DFT (r2SCAN) gives neutral antisite Ir on the Ca sublattice (15-fold site) in monoclinic Ca₃Ir₂Si₄ (C2/m, No. 12) (27-atom cell) an average outward breathing displacement of the defect's nearest neighbours of -0.015 Å and a largest displacement of a host atom of 0.208 Å.

r²SCAN+rVV10 predicts that F substituting for O (next to 1 Mo and 2 Ni) in wolframite-type NiMoO4 (P2/c) (1 in 16) (remark: not the ground state) has a net spin magnetic moment per cell of 7 Bohr magnetons and a max. atomic spin moment ms of 1.623 Bohr magnetons.

DFT (r2SCAN) gives antiperovskite Ba3SnO (Pm-3m) a unit-cell edge length a of 5.469 Å. Experimentally, it has a = 5.444 Å (single crystal, 295 K, single-crystal XRD).

EAM (force field) predicts that tetragonal FeNiCu₂ (P4mm, No. 99) has a minimum optical phonon frequency ω_min at the Γ point (imaginary modes negative) of 125.7 1/cm.